DFT results

formula  symmetry  system  theory  remark  result  measured
Sn4GeS4Se6  P3m1  -  rev-vdW-DF2  -  volume 24.2 Å³ per atom  -
SbGaSe2Te  R3m  at 2 GPa  r2SCAN+D3(BJ)  -  change in volume -4.669 %  -
Ta2O5 (tantalum pentoxide)  Cmmm  +5.4% [001]/[100] shear strain  optB88-vdW  -  calculated smallest direct gap 2.740 eV  unstrained Ta2O5 (Amm2): band gap 4.0 eV (powder, diffuse reflectance)
BaWO3  Pm-3m  -  SevenNet-0 (machine-learned potential)  -  volume 14.5 Å³ per atom  -
K2AcBiTe4  P2/m  -  r2SCAN-L  doubtful  electron effective mass 0.28 electron masses  -
VGe2  P6222  -  r2SCAN+D3(BJ)-ATM  -  volume 14.2 Å³ per atom  -
AgSn2Sb  R-3m  P2/m atomic arrangement with 50% mixed pairs  r2SCAN meta-GGA  -  lattice constant a 4.200 Å; lattice constant c 20.73 Å; density 7.406 g/cm³; mean distance to the nearest neighbour 2.931 Å  -
Mn3Cr3Ge2  R32  -  r2SCAN meta-GGA  -  density 8.452 g/cm³; mean distance to the nearest neighbour 2.315 Å; lattice constant a 6.374 Å; lattice constant c 7.808 Å; mean distance from the Mn site to its 14 nearest neighbours 2.620 Å  -